{"formula": "S1 Sc2", "sg": "P-3m1, trigonal", "xc": "AM05", "cell volume per atom [Å3/atom]": 20}
{"formula": "Ag1 Te2 Y1", "sg": "C2/m, monoclinic", "xc": "r²SCAN", "cell volume per atom [Å3/atom]": 29}
{"formula": "Hg1 Zn8", "sg": "I4/mmm, tetragonal", "xc": "HSE", "cell volume per atom [Å3/atom]": 16}
{"formula": "Ag2 Ge1 Hg1 S4", "sg": "I-42m, tetragonal", "xc": "MACE-MPA-0 (machine-learned potential)", "cell volume per atom [Å3/atom]": 24}
{"formula": "Ni2 Si2 Y1", "sg": "I4/mmm, tetragonal", "xc": "HISS", "cell volume per atom [Å3/atom]": 15, "measured": "volume = 14.97 Å³/atom (diffraction)"}
{"formula": "TaSi2", "sg": "Fddd", "xc": "MACE-MPA-0 (machine-learned potential)", "cell volume per atom [Å3/atom]": 15, "measured": "TaSi2 (P6422): volume = 14.47 Å³/atom (diffraction)"}
{"formula": "S7 Sn3 Te1 V1", "sg": "P3m1, trigonal", "xc": "rVV10", "cell volume per atom [Å3/atom]": 23}
{"formula": "Al6 Au1 La1", "sg": "P4/mmm, tetragonal", "xc": "PET-OMAD-S (machine-learned potential)", "cell volume per atom [Å3/atom]": 20}
{"formula": "Mg2Sn3O8", "sg": "C2/m", "xc": "r²SCAN", "cell volume per atom [Å3/atom]": 12}
{"formula": "Be4 Se1 Te3", "sg": "P-4m2, tetragonal", "xc": "GFN1-xTB (tight binding)", "cell volume per atom [Å3/atom]": 20}
{"formula": "Ge2 La1 Pd1 Sn1", "sg": "I4mm, tetragonal", "xc": "r2SCAN+rVV10", "cell volume per atom [Å3/atom]": 22}
{"formula": "Br2 Ga1", "sg": "C2/m, monoclinic", "xc": "r2SCAN+D3(BJ)", "cell volume per atom [Å3/atom]": 32}
{"formula": "Ge1 K2 Mg1 S2 Se2", "sg": "C2, monoclinic", "xc": "PET-MAD-S 1.6 (machine-learned potential)", "cell volume per atom [Å3/atom]": 26}
{"formula": "tetragonal LaVO4", "sg": "I41/amd", "xc": "PET-OMAD-S (machine-learned potential)", "cell volume per atom [Å3/atom]": 15, "measured": "LaVO4 (P21/c): volume = 13.91 Å³/atom (diffraction)"}
{"formula": "N3 Rb1", "sg": "R-3m, rhombohedral", "xc": "PET-OMAD-S (machine-learned potential)", "cell volume per atom [Å3/atom]": 23}
{"formula": "HfTiSn2C4", "sg": "P3m1", "case": "-1% biaxial strain in the (11-20) plane", "xc": "GGA-PBEsol", "cell volume per atom [Å3/atom]": 15}
{"formula": "La3 O1 Y1", "sg": "Pm-3m, cubic", "case": "at 1 GPa", "xc": "LDA", "cell volume per atom [Å3/atom]": 26}
{"formula": "S1 Sb2 Sc3", "sg": "P-3m1, trigonal", "xc": "HSE", "cell volume per atom [Å3/atom]": 22}
{"formula": "BaZnGe", "sg": "P63/mmc", "case": "+1.6% biaxial strain in the (0001) plane", "xc": "MACE-MPA-0 (machine-learned potential)", "cell volume per atom [Å3/atom]": 29, "measured": "unstrained BaZnGe (P63/mmc): volume = 27.68 Å³/atom (diffraction)"}
{"formula": "Al1 N2 Sc1", "sg": "P4/mmm, tetragonal", "case": "-0.8% biaxial strain in the (001) plane", "xc": "N12", "cell volume per atom [Å3/atom]": 10}
{"formula": "In2 Mg1 Se6 Zn2", "sg": "P1, triclinic", "case": "-1% biaxial strain in the (100) plane", "xc": "GGA-PBEsol", "cell volume per atom [Å3/atom]": 25}
{"formula": "Ru2 Ta1 W3", "sg": "Cmm2, orthorhombic", "xc": "HSE", "cell volume per atom [Å3/atom]": 15}
{"formula": "Cl1 O2 Rb1", "sg": "Cmcm, orthorhombic", "xc": "PBEsol+D3(BJ)", "cell volume per atom [Å3/atom]": 19}
{"formula": "TaPt2Se5Te", "sg": "Cm", "xc": "BEEF-vdW", "cell volume per atom [Å3/atom]": 24}
{"formula": "Ga1 Ni1 Ta1", "sg": "F-43m, cubic", "case": "-2% biaxial strain in the (001) plane", "xc": "TPSS", "cell volume per atom [Å3/atom]": 15}
{"formula": "CsK2AsO4", "sg": "I-42m", "case": "at 5 GPa", "xc": "GGA-PBEsol", "cell volume per atom [Å3/atom]": 18}
{"formula": "Mo1 Rh1", "sg": "P-6m2, hexagonal", "xc": "HSE", "cell volume per atom [Å3/atom]": 14}
{"formula": "CdAl2", "sg": "Fm-3m", "xc": "r²SCAN", "cell volume per atom [Å3/atom]": 21}
{"formula": "MgPb3SnS5", "sg": "R3m", "case": "-2.4% uniaxial strain along [0001]", "xc": "PET-OMAD-S (machine-learned potential)", "cell volume per atom [Å3/atom]": 23}
{"formula": "SiTe2", "sg": "Ibam", "case": "-1.5% biaxial strain in the (001) plane", "xc": "vdW-DF3-opt1", "cell volume per atom [Å3/atom]": 32}
{"formula": "CdHg3Zn2S6", "sg": "P3m1", "xc": "GGA-PBEsol", "cell volume per atom [Å3/atom]": 23}
{"formula": "In2 Pt1 Rh1 Ti2", "sg": "P-6m2, hexagonal", "xc": "GGA-PBEsol", "cell volume per atom [Å3/atom]": 17}